First-principles data

According to r2SCAN, Mg3Pt (P6_3cm) has a volume of 18.8 Å³/atom. Experiment gives Mg3Pt (P63/mmc) a volume of 18.87 Å³/atom (diffraction).

According to r2SCAN+rVV10, RbLuSe2 (R-3m) has a stiffness matrix element C11 of 84.2 GPa, a stiffness matrix element C12 of 21.9 GPa, a stiffness matrix element C13 of 25.4 GPa, a stiffness matrix element C33 of 79.4 GPa, a stiffness matrix element C44 of 29.2 GPa and a stiffness matrix element C14 of 11.5 GPa.

According to r2SCAN, K2Cd(SeO3)2 (R-3m) has a nearest-neighbour bond length d(Se–O) of 1.70 angstrom, a nearest-neighbour bond length d(Cd–O) of 2.32 angstrom and a nearest-neighbour bond length d(K–O) of 2.80 angstrom.

At the r2SCAN level, LaInGe2 (P4_2mc) shows a 400–700 nm absorption cross section per volume of a sphere in water in the small-particle limit of 10 μm²/μm³ and a 700–1350 nm absorption cross section per volume of a sphere in water in the small-particle limit of 3.7 μm²/μm³.